Computed values

formula; space group; system; method; remark; result; lab value
Mg2Zr2Zn; -; (001) film, about 10 Å thick (on the ordered crystal's own axes), with Hg for the outermost Mg; PBEsol; -; "mean NN distance 2.917 Å; thickness d from the bottommost to the topmost atom 7.678 Å; separation between a replacement atom and the closest atom in the rest of the thin film 2.992 Å"; -
tin monosulfide (SnS); No. 36; freestanding sheet, 2-layer; HISS; -; electron affinity 3.1 eV; SnS (Pnma): electron affinity = 3.65 eV (single crystal, 300 K, XPS and IPES)
CuErPb; No. 186; (10-10)-oriented surface, 3.9 Å thick film; PBEsol; -; "density of states within about 0.2 eV of the Fermi energy 3.040 states/eV per atom; spin polarisation in the vicinity of the Fermi level -79.64 %; highest spin moment of any atom 2.395 μB"; -
IrNbSr; No. 129; -; r2SCAN+D3(BJ); -; density of states within about 0.2 eV of the Fermi energy 0.760 states/eV per atom; -
CCsO3; No. 167; -; PBEsol; -; "GH 3.48 GPa; Young's modulus E in the Hill approximation 9.61 GPa; second-order elastic constant C11 22.03 GPa; second-order elastic constant C12 10.63 GPa; second-order elastic constant C13 11.37 GPa; second-order elastic constant C33 12.99 GPa"; -
Au3CuHf2; -; (110)-cut slab, thickness ≈ 7 Å, Ag substituted for the outermost Au; PBEsol; -; work function φ 4.6 eV; -
ordered In0.25Al0.75P0.5Sb0.5; No. 160; (11-20)-oriented surface, 4.2 Å thick film; HSE06; -; computed energy band gap 2.4 eV; -
CdPbSe2; No. 186; (10-10)-oriented surface, 11.0 Å thick film; PBEsol; -; γ_surf 0.2 J m-2; -
CrTa4; No. 87; (100)-oriented surface, 7.2 Å thick film; r²SCAN; -; "mean NN distance 2.639 Å; slab thickness between the outermost nuclei 6.280 Å; smallest interatomic separation 2.584 Å"; -
L12 GeNi3; -; Cu_Ge, 1/8 substitution; optB86b-vdW; doubtful: it includes the strain energy of another functional's geometry; energy of substitution 1.7 eV; -
AuGaSe2; Pna21; (010) surface, 8.5 Å film; HSE06; -; electron affinity 3.4 eV; -
O5Sr2Ti2; No. 123; -; r2SCAN+SOC; -; density of states within about 0.4 eV of the Fermi energy 0.327 states/eV per atom; -
BiO8Sc2W; No. 65; (010)-oriented surface, 3.4 Å thick film; HSE06; -; work function φ 5.8 eV; -
O4PbZr; No. 109; (110)-oriented surface, 7.4 Å thick film; HSE06; -; γ_surf 1.0 J m-2; -
1T-PtSe2; P-3m1; Lu substituting for Pt, 1 in 9; r2SCAN+D3(BJ); -; density of states within about 0.4 eV of the Fermi energy 0.215 states/eV per atom; -
Ge3La3Sc2; No. 193; Lu_Sc, 1/8 substitution; PBEsol; -; density of states within about 0.4 eV of the Fermi energy 1.048 states/eV per atom; -
AgSn; No. 87; (101)-oriented surface, 8.9 Å thick film; N12; doubtful: it includes the strain energy of another functional's geometry; γ_surf 0.4 J m-2; -
ordered Cd0.25Hg0.75S0.25Se0.75; No. 38; -; MACE-MPA-0 (machine-learned potential); -; V/N 30 A^3/atom; -
Ge5TeY8; No. 82; Te_i^{×}, 28-atom supercell, elemental reference states; PBEsol; -; ΔEf 0.6 eV; -
silver tricyanomethanide (AgC4N3); No. 46; -; HSE06+D3(BJ); -; "computed widest band gap in the vicinity of the Fermi level 4.839 eV; computed gap between the highest occupied and lowest unoccupied levels 4.839 eV"; -
In5PAs2Sb2; Imm2; (100) surface, 6.6 Å film; HSE06; -; ionization potential (IP) 5.2 eV; -
tin (Sn); No. 63; -; PBEsol; -; V/N 38 A^3/atom; Sn (I41/amd): volume = 27.06 Å³/atom (298 K, diffraction)
2H delafossite copper aluminum oxide; -; (10-10)-oriented surface, 7.4 Å thick film; PBEsol+U; -; computed energy band gap 1.7 eV; -
AgGaSc2; No. 123; (110)-oriented surface, 4.7 Å thick film; LDA; -; computed energy band gap 0.0 eV; -
Hf12ZrAl3; P4/mmm; neutral Al-on-Hf antisite (site 2 of 5), 32-atom cell; r²SCAN; -; "mean outward NN displacement Δr around the defect -0.052 Å; maximum host-atom displacement 0.103 Å"; -
Br2INa; No. 194; (11-20)-oriented surface, 6.9 Å thick film; PBEsol; -; γ_surf 0.1 J m-2; -
Mo2Pd3; No. 139; (001)-oriented surface, 9.9 Å thick film; r²SCAN; -; γ_surf 1.5 J m-2; -
Mo2RhV3; No. 123; v_Mo^{×}, 24 atoms per supercell; r²SCAN; -; density of states within about 0.4 eV of the Fermi energy 0.917 states/eV per atom; -
Ba2V5O9; P4/mmm; -; AM05; -; density of states within about 0.4 eV of the Fermi energy 0.401 states/eV per atom; -
K2LiSb; No. 63; Li_Sb^{×}, 32 atoms per supercell; HSE06; -; "computed widest band gap in the vicinity of the Fermi level 0.941 eV; computed gap between the highest occupied and lowest unoccupied levels 0.000 eV"; -
Bi6S2Se4Te3; No. 8; -; HSE06+D3; -; "mean separation ⟨d⟩ between selenium and its 3 closest neighbors 2.957 Å; mean separation ⟨d⟩ between sulfur and its 3 closest neighbors 2.862 Å"; -
Ge2Ni2Pd4Si; No. 38; (010)-oriented surface, 10.9 Å thick film; LDA; -; work function φ 4.9 eV; -